First-principles data

nickel bromide (space group R3̄m)
functional: r2SCAN+U+rVV10
average volume per atom: 24 Å³/atom
lab value: volume = 24.21 Å³/atom (diffraction)

MoFeO₄Cl (space group P4/nmm)
functional: r2SCAN+U
average volume per atom: 17 Å³/atom
lab value: volume = 16.24 Å³/atom (diffraction)

HfScCuS₄ (space group Imma)
functional: r²SCAN
average volume per atom: 20 Å³/atom

La₂TeF₄ (space group R3̄m)
functional: r²SCAN
average volume per atom: 18 Å³/atom

LuFe2O4 (space group Pm)
functional: r2SCAN+U
average volume per atom: 11 Å³/atom
lab value: LuFe2O4 (R-3m): volume = 12.34 Å³/atom (diffraction)

Mn₂Sr₂O₅ (space group Pbam)
functional: r2SCAN+U
average volume per atom: 13 Å³/atom
lab value: volume = 12.58 Å³/atom (diffraction)

AsSeS (space group P2₁)
functional: r2SCAN+rVV10
average volume per atom: 27 Å³/atom

GaBe₂CuSe₄ (space group I4̄2m)
functional: r²SCAN
average volume per atom: 19 Å³/atom

AlLu₃O₆ (space group R3̄)
functional: r²SCAN
average volume per atom: 12 Å³/atom

Al₃Cu₂ (space group P3̄m1)
functional: r²SCAN
average volume per atom: 15 Å³/atom

D022 tantalum trialuminide
functional: r²SCAN
average volume per atom: 16 Å³/atom
lab value: volume = 15.75 Å³/atom (293 K, diffraction)

MnSr₂TeO₆ (space group I4/m)
functional: r2SCAN+U
average volume per atom: 13 Å³/atom

alpha-uranyl hydroxide
functional: r2SCAN+rVV10
average volume per atom: 10 Å³/atom
lab value: UO2(OH)2 (Pbca): volume = 12.59 Å³/atom (diffraction)

TeSe₂ (space group P3̄m1)
functional: r2SCAN+rVV10
average volume per atom: 27 Å³/atom

double perovskite neodymium magnesium titanate
functional: r²SCAN
average volume per atom: 12 Å³/atom

InPO4·H2O (space group P-1)
functional: r²SCAN
average volume per atom: 10 Å³/atom
lab value: volume = 10.28 Å³/atom (diffraction)